LaC3O6H3 (#160) by PET-OMat-S (machine-learned potential) -> volume 11.0 Å³/atom
rock-salt indium(II) telluride, under biaxial strain of -1% in the (001) plane by SevenNet-0 (machine-learned potential) (remark: without LO-TO splitting) -> maximum zone-center phonon frequency (no LO-TO splitting) 62 1/cm
lutetium scandium oxide (#160) by revPBE -> calculated minimum direct energy gap 3.416 eV
Ge5Si (#44), under biaxial strain of -0.5% in the (001) plane by Tersoff (force field) -> E_strain 0.540 meV per atom, ⟨σ∥⟩ (tension positive) -0.784 GPa
Cs2Pb2Br3Cl3 (#166), under biaxial strain of -1% in the (0001) plane by GGA-PBEsol -> calculated minimum direct energy gap 1.516 eV; vs experimental value: unstrained CsPbBr1.5Cl1.5 (alloy, Pnma): band gap = 2.6 eV (diffuse reflectance)
GeSb2Se4 (#119) by GGA-PBEsol -> a 5.649 Å, unit-cell parameter c 11.14 Å, calculated density 5.903 g/cm3, ⟨dNN⟩ 2.791 Å
PtSi (P4/nmm) by RPBE -> calculated band-gap energy 0.00 eV; vs experimental value: PtSi (phase not stated): band gap = 0 eV (metallic, no gap)
W3Ag (#10) by r²SCAN (remark: doubtful: it includes the strain energy of another functional's geometry) -> ΔEf 0.52 eV atom⁻¹
ordered Ge0.25Si0.75 (#160), +1.2% [0001] uniaxial strain by PET-OMat-S (machine-learned potential) -> E_strain 1.499 meV per atom, axial stress under uniaxial loading (tensile positive) 1.885 GPa
ordered Ga0.5Al0.5Sb (#160), under biaxial strain of +1.5% in the (0001) plane, other dimensions fixed by GGA-PBE -> E_strain 4.520 meV per atom, ⟨σ∥⟩ (tension positive) 1.608 GPa
Cd2ZnSeTe2 (#44), under biaxial strain of +3% in the (100) plane by r²SCAN -> directionally averaged hole effective mass (harmonic mean) 0.195 m0, E_strain 13.07 meV per atom, ⟨σ∥⟩ (tension positive) 2.350 GPa
Cd2Zn2S3Se (#156), under biaxial strain of -1.5% in the (0001) plane by GGA-PBEsol -> perpendicular strain ε⊥ along the (0001) normal 1.090 %
Ta3Ge4Si2 (#21), +1% [001] uniaxial strain by r²SCAN -> largest Ta–ligand distance in the first coordination shell 2.896 Å, avg. transverse strain εT -0.188 %
RuCoPtSi6 (#44) by GGA-PBEsol -> ΔEf -0.48 eV atom⁻¹
quartz-type germanium(IV) oxide, under biaxial strain of +2% in the (0001) plane by GGA-PBEsol (remark: without LO-TO splitting) -> maximum zone-center phonon frequency (no LO-TO splitting) 906 1/cm; vs experimental value: unstrained GeO2 (P3121): highest zone-centre phonon = 960 cm⁻¹ (Raman)
PbSnSSe (#160) by optB88-vdW (remark: without LO-TO splitting) -> maximum zone-center phonon frequency (no LO-TO splitting) 182 1/cm
TiVSi4 (#22), lattice fixed to that of TiNbSi4 by r²SCAN -> calculated band-gap energy 0.00 eV
Pt3Ni3Sn2 (#115), lattice fixed to that of Pt3Ni3Pb2 by RPBE (remark: doubtful) -> N(E) within ~0.2 eV of EF 0.449 states/eV per atom
ordered In1.5Ga0.5O3 (#146) by LDA -> calculated band-gap energy 1.29 eV
WTaS3Se (#8) by MACE-MPA-0 (machine-learned potential) (remark: doubtful: it includes the strain energy of another functional's geometry) -> ΔEf -0.84 eV atom⁻¹
CrFe2V2Si3 (Ibam) by GGA-PBE -> ΔEf -0.41 eV atom⁻¹
ZrTe3 (P21/m) by r2SCAN+D3(BJ) -> volume 29.3 Å³/atom; vs experimental value: volume = 28.95 Å³/atom (293 K, diffraction)
AgIn (P-3m1) by r²SCAN (remark: doubtful: the k-mesh, or the interpolation on it, may be too coarse) -> N(E) within ~0.2 eV of EF 0.272 states/eV per atom, mean carrier speed at the Fermi energy 10.55 10⁵ m/s
NiRu (R-3m) by GGA-PBE -> volume 12.5 Å³/atom